Calculated properties

| compound | symmetry | system | functional | calculated energy gap [eV] | expt. |
|---|---|---|---|---|---|
| monoclinic In₃Mg₈ (001) surface | No. 12 | 11.1 Å thick | PBEsol | 0.0 | - |
| scheelite scandium vanadate (001) surface | - | 10.6 Å thick | PBEsol | 2.4 | bulk ScVO4 (I41/amd): optical gap 3.49 eV (77 K, lowest band of the luminescence excitation spectrum) |
| CaLaZn | I4mm | (110) surface, 12.7 Å film | HSE06 | 0.0 | - |
| tetragonal InMgBa₄ | No. 123 | - | HSE06 | 0.0 | - |
| trigonal SrSiV₂O₈ (10-10) surface | No. 147 | 9.2 Å thick | BEEF-vdW | 2.7 | - |
| monoclinic Cu₂AgAu₂Pd₂ (001) surface | No. 12 | 11.8 Å thick | HSE06 | 0.0 | - |
| orthorhombic HfAg₂BaSe₄ | No. 23 | - | HSE06 | 1.7 | - |
| RbK4F5 | C2/m | - | HSE06 | 8.0 | - |